{"compound": "W₂MoO₉", "space_group": "Cmmm, No. 65", "system": "-1.5% isotropic strain within the (001) plane", "method": "r²SCAN", "a-axis length [angstrom]": 7.293, "unit-cell parameter b [angstrom]": 12.61, "unit cell dimension c [angstrom]": 3.811, "mass density [g/cm^3]": 5.759, "nearest-neighbor distance averaged over all atoms [angstrom]": 1.887, "minimum distance from O to its nearest neighbors [angstrom]": 1.877}
{"compound": "Mo₅Ge₃", "space_group": "I4/mcm, No. 140", "method": "PBE", "a-axis length [angstrom]": 9.887, "unit cell dimension c [angstrom]": 4.991, "mass density [g/cm^3]": 9.497, "nearest-neighbor distance averaged over all atoms [angstrom]": 2.570, "lab value": "a = 9.837, c = 4.973 Å (W5Si3 type)"}
{"compound": "In₅GaNAs₅", "space_group": "Cm, No. 8", "system": "uniaxial strain ε = -0.75% along [001]", "method": "PBEsol", "a-axis length [angstrom]": 15.32, "unit-cell parameter b [angstrom]": 4.142, "unit cell dimension c [angstrom]": 9.665, "mass density [g/cm^3]": 5.795, "nearest-neighbor distance averaged over all atoms [angstrom]": 2.418, "minimum distance from N to its nearest neighbors [angstrom]": 1.980}
{"compound": "LaCrO3", "space_group": "R-3c", "method": "PBE", "a-axis length [angstrom]": 5.558, "unit cell dimension c [angstrom]": 13.31, "mass density [g/cm^3]": 6.686, "nearest-neighbor distance averaged over all atoms [angstrom]": 2.071, "lab value": "a = 5.53, c = 13.354 Å (diffraction); LaCrO3 (Pnma): density 6.65 g/cm³ (theoretical full density)"}
{"compound": "Hf₂CN", "space_group": "R3̄m, No. 166", "system": "uniaxial strain ε = +1% along [0001]", "method": "LDA", "a-axis length [angstrom]": 3.194, "unit cell dimension c [angstrom]": 15.83, "mass density [g/cm^3]": 13.64, "nearest-neighbor distance averaged over all atoms [angstrom]": 2.263, "minimum distance from C to its nearest neighbors [angstrom]": 2.258, "maximum distance from C to its first-shell neighbors [angstrom]": 2.258}
{"compound": "HfZrSe₄", "space_group": "R3̄m, No. 166", "method": "PBEsol", "a-axis length [angstrom]": 4.954, "unit cell dimension c [angstrom]": 17.85, "mass density [g/cm^3]": 7.690, "nearest-neighbor distance averaged over all atoms [angstrom]": 2.661, "minimum distance from Hf to its nearest neighbors [angstrom]": 2.641, "maximum distance from Hf to its first-shell neighbors [angstrom]": 2.875}
{"compound": "4H-SrMnO₃", "method": "PBEsol", "remark": "not the ground state", "a-axis length [angstrom]": 5.422, "unit cell dimension c [angstrom]": 9.061, "mass density [g/cm^3]": 5.486, "nearest-neighbor distance averaged over all atoms [angstrom]": 2.048, "minimum distance from Sr to its nearest neighbors [angstrom]": 2.711, "maximum distance from Sr to its first-shell neighbors [angstrom]": 2.828, "lab value": "a = 5.447, c = 9.083 Å (4H hexagonal perovskite, ceramic, 300 K, powder XRD)"}
{"compound": "Ti₅W₃C₄", "space_group": "R3m, No. 160", "system": "-1% isotropic strain within the (0001) plane", "method": "PBEsol", "a-axis length [angstrom]": 2.984, "unit cell dimension c [angstrom]": 57.94, "mass density [g/cm^3]": 9.355, "nearest-neighbor distance averaged over all atoms [angstrom]": 2.086, "minimum distance from Ti to its nearest neighbors [angstrom]": 2.059, "maximum distance from Ti to its first-shell neighbors [angstrom]": 2.092}
{"compound": "trigonal Te", "space_group": "P3₂21, No. 154", "method": "PBEsol", "a-axis length [angstrom]": 4.319, "unit cell dimension c [angstrom]": 5.956, "mass density [g/cm^3]": 6.608, "nearest-neighbor distance averaged over all atoms [angstrom]": 2.911, "shortest interatomic distance involving Te [angstrom]": 2.911, "lab value": "a = 4.457, c = 5.927 Å (A8 (Se type), hexagonal, 298 K), density 6.235 g/cm³ (hexagonal A8, X-ray)"}
{"compound": "SrHfNi₄Si₄", "space_group": "C2/m, No. 12", "system": "-3% isotropic strain within the (010) plane", "method": "PBEsol", "a-axis length [angstrom]": 9.949, "unit-cell parameter b [angstrom]": 3.990, "unit cell dimension c [angstrom]": 7.584, "mass density [g/cm^3]": 7.301, "nearest-neighbor distance averaged over all atoms [angstrom]": 2.350, "minimum distance from Hf to its nearest neighbors [angstrom]": 2.877}
{"compound": "Nb2Ni3Ge", "space_group": "P63/mmc", "method": "PBE", "a-axis length [angstrom]": 4.905, "unit cell dimension c [angstrom]": 7.815}
{"compound": "CdMn₃Te₄", "space_group": "P3̄m1, No. 164", "system": "uniaxial strain ε = +1% along [112̄0]", "method": "PBE", "remark": "not the ground state", "a-axis length [angstrom]": 4.240, "unit cell dimension c [angstrom]": 12.66, "mass density [g/cm^3]": 6.593, "nearest-neighbor distance averaged over all atoms [angstrom]": 2.885, "minimum distance from Mn to its nearest neighbors [angstrom]": 2.842, "maximum distance from Mn to its first-shell neighbors [angstrom]": 2.957}
{"compound": "RuCoSnAl", "space_group": "P4mm", "system": "-2% biaxial strain in the (001) plane", "method": "PBE", "a-axis length [angstrom]": 3.038, "unit cell dimension c [angstrom]": 6.117, "mass density [g/cm^3]": 8.992, "nearest-neighbor distance averaged over all atoms [angstrom]": 2.602, "minimum distance from Ru to its nearest neighbors [angstrom]": 2.594, "maximum distance from Ru to its first-shell neighbors [angstrom]": 3.227}
{"compound": "CuGaSSe", "space_group": "Cc, No. 9", "system": "under an applied pressure of 4 GPa", "method": "PBEsol", "a-axis length [angstrom]": 7.561, "unit-cell parameter b [angstrom]": 7.561, "unit cell dimension c [angstrom]": 6.488, "mass density [g/cm^3]": 5.354, "nearest-neighbor distance averaged over all atoms [angstrom]": 2.267, "minimum distance from S to its nearest neighbors [angstrom]": 2.216}
{"compound": "KScHf₂O₆", "space_group": "Amm2, No. 38", "system": "under an applied pressure of 2.5 GPa", "method": "PBE", "a-axis length [angstrom]": 8.169, "unit-cell parameter b [angstrom]": 5.674, "unit cell dimension c [angstrom]": 5.933, "mass density [g/cm^3]": 6.486, "nearest-neighbor distance averaged over all atoms [angstrom]": 2.090, "minimum distance from K to its nearest neighbors [angstrom]": 2.838}
{"compound": "MoReS3Se", "space_group": "P3m1", "system": "-3% biaxial strain in the (0001) plane", "method": "PBE+D3(BJ)", "a-axis length [angstrom]": 3.041, "unit cell dimension c [angstrom]": 12.62, "mass density [g/cm^3]": 7.515, "nearest-neighbor distance averaged over all atoms [angstrom]": 2.408, "minimum distance from Re to its nearest neighbors [angstrom]": 2.358, "maximum distance from Re to its first-shell neighbors [angstrom]": 2.593}
{"compound": "V6FeAu", "space_group": "Pm-3", "method": "PBEsol", "a-axis length [angstrom]": 4.703, "mass density [g/cm^3]": 8.915, "nearest-neighbor distance averaged over all atoms [angstrom]": 2.344, "minimum distance from Fe to its nearest neighbors [angstrom]": 2.606, "maximum distance from Fe to its first-shell neighbors [angstrom]": 2.606}
{"compound": "EuZnCl₄", "space_group": "Pnna, No. 52", "method": "PBE+U", "a-axis length [angstrom]": 7.155, "unit-cell parameter b [angstrom]": 9.595, "unit cell dimension c [angstrom]": 9.412}
{"compound": "SnGeO₄", "space_group": "Cmmm, No. 65", "system": "uniaxial strain ε = +1% along [001]", "method": "PBE", "a-axis length [angstrom]": 6.497, "unit-cell parameter b [angstrom]": 6.626, "unit cell dimension c [angstrom]": 3.114, "mass density [g/cm^3]": 6.325, "nearest-neighbor distance averaged over all atoms [angstrom]": 1.952, "minimum distance from Sn to its nearest neighbors [angstrom]": 2.058}
{"compound": "Co₂NiSi₆", "space_group": "P3̄m1, No. 164", "system": "-1.2% isotropic strain within the (112̄0) plane", "method": "PBE", "a-axis length [angstrom]": 3.766, "unit cell dimension c [angstrom]": 9.237, "mass density [g/cm^3]": 4.997, "nearest-neighbor distance averaged over all atoms [angstrom]": 2.286, "minimum distance from Si to its nearest neighbors [angstrom]": 2.266, "maximum distance from Si to its first-shell neighbors [angstrom]": 2.685}
{"compound": "PbSi₇C₈", "space_group": "R3m, No. 160", "system": "-1% isotropic strain within the (0001) plane", "method": "PBEsol", "a-axis length [angstrom]": 3.119, "unit cell dimension c [angstrom]": 62.53, "mass density [g/cm^3]": 4.726, "nearest-neighbor distance averaged over all atoms [angstrom]": 1.893, "minimum distance from Pb to its nearest neighbors [angstrom]": 2.110, "maximum distance from Pb to its first-shell neighbors [angstrom]": 2.272}
{"compound": "YSc2In3N6", "space_group": "P4mm", "system": "P4mm order with 40% unlike pairs", "method": "PBEsol", "a-axis length [angstrom]": 3.287, "unit cell dimension c [angstrom]": 13.83, "mass density [g/cm^3]": 6.753, "nearest-neighbor distance averaged over all atoms [angstrom]": 2.262}
{"compound": "SrH₄O₃", "space_group": "Pmc2₁, No. 26", "system": "-1.6% isotropic strain within the (100) plane", "method": "PBE+D3(BJ)", "a-axis length [angstrom]": 3.712, "unit-cell parameter b [angstrom]": 6.032, "unit cell dimension c [angstrom]": 6.523, "mass density [g/cm^3]": 3.175, "nearest-neighbor distance averaged over all atoms [angstrom]": 1.196, "minimum distance from H to its nearest neighbors [angstrom]": 0.975}
{"compound": "Ni2AgSn", "space_group": "Fm-3m", "method": "PBEsol", "a-axis length [angstrom]": 6.088, "mass density [g/cm^3]": 10.13, "nearest-neighbor distance averaged over all atoms [angstrom]": 2.636, "minimum distance from Sn to its nearest neighbors [angstrom]": 2.636, "maximum distance from Sn to its first-shell neighbors [angstrom]": 2.636}
{"compound": "Sr2ZrN2F2", "space_group": "I4/mmm", "system": "at 10 GPa", "method": "PBEsol", "a-axis length [angstrom]": 4.201, "unit cell dimension c [angstrom]": 12.05, "mass density [g/cm^3]": 5.193, "nearest-neighbor distance averaged over all atoms [angstrom]": 2.191, "mean distance d_avg of the 6 nearest atoms from the Zr site [angstrom]": 2.124}
{"compound": "BaAl₂Si₂", "space_group": "Pnma, No. 62", "system": "-2.25% isotropic strain within the (001) plane", "method": "PBE", "a-axis length [angstrom]": 9.867, "unit-cell parameter b [angstrom]": 4.166, "unit cell dimension c [angstrom]": 11.04, "mass density [g/cm^3]": 3.622, "nearest-neighbor distance averaged over all atoms [angstrom]": 2.662, "minimum distance from Si to its nearest neighbors [angstrom]": 2.482, "lab value": "BaAl2Si2 (Pnma): a = 10.081, b = 4.227, c = 10.874 Å (90 K, diffraction, on the paper's own axes)"}
{"compound": "Sr₂TiRuO₆", "space_group": "P4/mmm, No. 123", "method": "PBE", "a-axis length [angstrom]": 3.929, "unit cell dimension c [angstrom]": 7.942, "mass density [g/cm^3]": 5.690, "nearest-neighbor distance averaged over all atoms [angstrom]": 2.121}
{"compound": "K₂FeCoSe₄", "space_group": "C2, No. 5", "system": "-2.4% isotropic strain within the (001) plane", "method": "PBE", "a-axis length [angstrom]": 7.118, "unit-cell parameter b [angstrom]": 11.48, "unit cell dimension c [angstrom]": 5.591, "mass density [g/cm^3]": 4.004, "nearest-neighbor distance averaged over all atoms [angstrom]": 2.596, "minimum distance from Se to its nearest neighbors [angstrom]": 2.321}
{"compound": "Sc₂Ge₂Te₅", "space_group": "P3̄m1, No. 164", "system": "P3̄m1-ordered, unlike-pair fraction 29%", "method": "rev-vdW-DF2", "a-axis length [angstrom]": 4.169, "unit cell dimension c [angstrom]": 17.06, "mass density [g/cm^3]": 5.647, "nearest-neighbor distance averaged over all atoms [angstrom]": 2.915}
{"compound": "Li₂Ag", "space_group": "R3m, No. 160", "method": "PBE", "a-axis length [angstrom]": 2.967, "unit cell dimension c [angstrom]": 20.76, "mass density [g/cm^3]": 3.832, "nearest-neighbor distance averaged over all atoms [angstrom]": 2.791}
{"compound": "V₉Co₂As₄", "space_group": "P4/mbm, No. 127", "method": "PBE", "a-axis length [angstrom]": 11.11, "unit cell dimension c [angstrom]": 3.339}
{"compound": "SnSi₃O₈", "space_group": "Cmmm, No. 65", "system": "uniaxial strain ε = -0.8% along [001]", "method": "LDA", "a-axis length [angstrom]": 6.020, "unit-cell parameter b [angstrom]": 6.179, "unit cell dimension c [angstrom]": 5.595, "mass density [g/cm^3]": 5.282, "nearest-neighbor distance averaged over all atoms [angstrom]": 1.796, "minimum distance from Sn to its nearest neighbors [angstrom]": 1.974}